Computed values

## Bi2O2S (space group Pnma)
r2SCAN+D4 results
volume per atom: 17.7 Å³/atom

## CuCo₆O₇ (space group C2/m)
r2SCAN+U results
volume per atom: 9.7 Å³/atom

## Fe₂VO₅ (space group C2/c)
r2SCAN+U results
volume per atom: 12.3 Å³/atom

## LaBi₂O₄I (space group P4mm)
r2SCAN+rVV10 results
volume per atom: 19.7 Å³/atom
observed: LaBi2O4I (P4/mmm): volume 19.32 Å³/atom (diffraction)

## Li₃Ag₂FeCl₈ (space group C2/m)
r2SCAN+U results
volume per atom: 20.6 Å³/atom

## Cs₂Co₃Se₄ (space group Ibam)
r2SCAN+rVV10 results
volume per atom: 26.9 Å³/atom

## Ba₂(CN₂)Cl₂ (space group Cmce)
PBE results
volume per atom: 21.4 Å³/atom

## Nb₂Ni₃Be₁₂Ga₂ (space group R3̄m)
r2SCAN results
volume per atom: 10.1 Å³/atom